Computed values

Within r²SCAN+U, a Ni2 O4 Ti1(110) slab (space group Fd-3m, no. 227) (a half-occupied layer of NiO2 termination above NiTiO2, from the bulk band edges) is found to have a VBM depth below vacuum of 6.4 eV.
Within r²SCAN+rVV10, α-HgS is found to have an average volume per atom of 24 Å^3/atom. In experiments on it, the volume is 23.55 Å³/atom (diffraction).
an Ag2 Au1 S4 Si1(101) slab (space group I-42m, no. 121) (S termination above Ag and, on the other side, Au termination above S) was studied in DFT-r2SCAN, where its average surface energy equals 0.25 J m⁻² and its average of the principal surface stresses (mean of both faces, tension positive) equals -0.2 N/m.
A Be–C defect pair (Be(Ga)–C(As)) in CuAu-I ordered InGaAs2 (atomically ordered alloy) was studied in DFT-r2SCAN, where its E_bind (Be(Ga) (q = -1) + C(As) (q = -1) ⇌ (Be(Ga)-C(As)) (q = -2), energy cost of separating the pair) equals -0.44 eV.